TM run on aluminum, +1.12% shear strain between [001] and [110] finished: density of states within about 0.2 eV of the Fermi level = 0.376 states/eV per atom, mean Fermi velocity = 14.54 10⁵ m/s, Drude plasma energy (mean over directions) = 12.20 eV, resistivity times mean free path, ρλ (mean over directions) = 5.157 10⁻¹⁶ Ω m², energy relative to the unstrained cell = 0.458 meV/atom, shear stress = 0.616 GPa; vs measured: unstrained Al (Fm-3m): plasma energy = 14.9 eV, product of resistivity and mean free path = 7.6 10⁻¹⁶ Ω m² (single crystal, by Fuchs' model, residual resistivity against thickness)